Simulation summary

When Li2BeMo2Si3N8 [P63/mmc] is calculated with r2SCAN+rVV10, Reuss's bound at 300 K, the Reuss bulk modulus at 300 K by r2SCAN is 185.2 GPa.
We ran r2SCAN, Reuss's bound at 300 K on orthorhombic La2OTe2 [Ibam, no. 72] and found that its Reuss bulk modulus at 300 K by r2SCAN is 55.8 GPa.
When normal spinel Mg2TiO4 [Fd-3m] is calculated with r2SCAN, Reuss's bound at 300 K, the Reuss bulk modulus at 300 K by r2SCAN is 160.1 GPa. Experiment gives Mg2TiO4 (Fd-3m) a bulk modulus of 148 GPa (cubic inverse spinel, powder, 300 K, high-pressure XRD).
When orthorhombic TaSi2 [Fddd, no. 70] is calculated with r2SCAN, Reuss's bound at 300 K, the Reuss bulk modulus at 300 K by r2SCAN is 154.7 GPa. In experiments on TaSi2 (P6422), the bulk modulus is 192.5 GPa (295 K, resonant ultrasound spectroscopy).
When monoclinic Hf6C2N5 [C2/m, no. 12] is calculated with r2SCAN, Reuss's bound at 300 K, the Reuss bulk modulus at 300 K by r2SCAN is 231.0 GPa.
We ran r2SCAN, Reuss's bound at 300 K on monoclinic GaVO4 [C2/m, no. 12] and found that its Reuss bulk modulus at 300 K by r2SCAN is 134.6 GPa.
We ran r2SCAN, Reuss's bound at 300 K on trigonal SrLa2W2ReN9 [P3c1, no. 158] and found that its Reuss bulk modulus at 300 K by r2SCAN is 151.1 GPa.
We ran r2SCAN, Reuss's bound at 300 K on orthorhombic LaLuTiO5 [Pnma, no. 62] and found that its Reuss bulk modulus at 300 K by r2SCAN is 121.7 GPa.
We ran r2SCAN, Reuss's bound at 300 K on orthorhombic Y6Ge4SiTe [Cmcm, no. 63] and found that its Reuss bulk modulus at 300 K by r2SCAN is 71.1 GPa.
When CsAsS3 [C2/m] is calculated with r2SCAN+rVV10, Reuss's bound at 300 K, the Reuss bulk modulus at 300 K by r2SCAN is 11.9 GPa.
We ran r2SCAN, Reuss's bound at 300 K on cubic WTc2Si [Fm-3m, no. 225] and found that its Reuss bulk modulus at 300 K by r2SCAN is 294.7 GPa.
We ran r2SCAN, Reuss's bound at 300 K on alpha-quartz GeO2 and found that its Reuss bulk modulus at 300 K by r2SCAN is 39.0 GPa. When GeO2 (P3221) is measured, the bulk modulus is 39.1 GPa (quartz structure, isothermal, neutron diffraction compression).